Calculated properties

Within MACE-MPA-0 (machine-learned potential), Sr2ScMnO5F (Pmmm) (remark: not the ground state) is found to have an average volume per atom of 13 Å^3/atom.
Within DFT (PBE), Na$_4$MgTe$_2$Cl$_2$ (I4/mmm) (under uniaxial strain of -2.25% in the [110] direction) is found to have an average volume per atom of 26 Å^3/atom.
Within DFT (PBE), o-hafnium(IV) oxide (Pca2$_1$) is found to have an average volume per atom of 11 Å^3/atom. In the lab, HfO2 (P21/c) shows a volume of 11.53 Å³/atom (diffraction).
Cr$_3$Au$_9$B$_5$ (Amm2) was studied in DFT (PBE), where its average volume per atom equals 14 Å^3/atom.
GaAl$_2$BN$_4$ (P3m1) (pressure: 6 GPa) was studied in MACE-MPA-0 (machine-learned potential), where its average volume per atom equals 9 Å^3/atom.
Within PET-OMat-S (machine-learned potential), GaAl$_2$AsSb$_2$ (Imm2) is found to have an average volume per atom of 28 Å^3/atom.
In$_2$GaAlN$_4$ (P3m1) (pressure: 9 GPa) was studied in GFN1-xTB (tight binding), where its average volume per atom equals 14 Å^3/atom.
Within PBE+D3(BJ), Li$_2$Ga$_2$Se$_3$Te (P3m1) is found to have an average volume per atom of 25 Å^3/atom.
Within DFT (PBE), GaAlAsSb (P3m1) (+3.6% uniaxial strain along [1-100]) is found to have an average volume per atom of 28 Å^3/atom.
Within DFT (PBE), InSc2AlN4 (P3m1) is found to have an average volume per atom of 14 Å^3/atom.
Within DFT-LDA, beta-cristobalite silicon(IV) oxide (Fd$\bar{3}$m) (under uniaxial strain of +1.2% in the [111] direction) is found to have an average volume per atom of 17 Å^3/atom. As measured, unstrained SiO2 (Fd-3m) has a volume of 15.04 Å³/atom (diffraction).
Within DFT (PBE), Mo$_2$IrCu (Pmm2) (pressure: 8 GPa) is found to have an average volume per atom of 14 Å^3/atom.
barium iron tantalate (P4/mmm) was studied in DFT (r2SCAN) (remark: not the ground state), where its average volume per atom equals 13 Å^3/atom.
Within DFT (PBE), HfTiNi2Sn2 (Pmn21) (+4.5% biaxial strain in the (100) plane) is found to have an average volume per atom of 19 Å^3/atom.
Within PET-OMAD-S (machine-learned potential), PbZn$_2$N$_2$ (P$\bar{3}$m1) is found to have an average volume per atom of 14 Å^3/atom.
Within DFT (PBEsol), Cd$_2$PbSe$_3$ (I$\bar{4}$m2) is found to have an average volume per atom of 32 Å^3/atom.
Within DFT (PBE), cubic spinel cadmium indium oxide (under uniaxial strain of +1.5% in the [110] direction) is found to have an average volume per atom of 15 Å^3/atom. As measured, unstrained CdIn2O4 (Fd-3m) has a volume of 13.75 Å³/atom (diffraction).
orthorhombic ErCo2Cd3 (Cmcm, No. 63) was studied in DFT (PBE), where its average volume per atom equals 19 Å^3/atom.
trigonal Se (P3221) was studied in PBE+D3(BJ), where its average volume per atom equals 24 Å^3/atom. Experimentally, Se (P3221) has a volume of 27.10 Å³/atom (diffraction).
Within SevenNet-0 (machine-learned potential), Si$_2$GeSn (Pmma) (under uniaxial strain of +0.8% in the [100] direction) is found to have an average volume per atom of 24 Å^3/atom.
InHgAsS$_3$ (Cc) (+1.5% isotropic strain within the (001) plane) was studied in DFT (PBE), where its average volume per atom equals 27 Å^3/atom.
HfTiMo$_2$ (P2/m) (pressure: 4.5 GPa) was studied in DFT (PBEsol), where its average volume per atom equals 16 Å^3/atom.
Within PBE+D3, In$_2$GaAlO$_6$ (R3) (pressure: 6 GPa) is found to have an average volume per atom of 11 Å^3/atom.
Within PET-OMat-S+D3(BJ) (machine-learned potential), InGaSe$_2$ (R3m) (+3% isotropic strain within the (0001) plane) is found to have an average volume per atom of 28 Å^3/atom.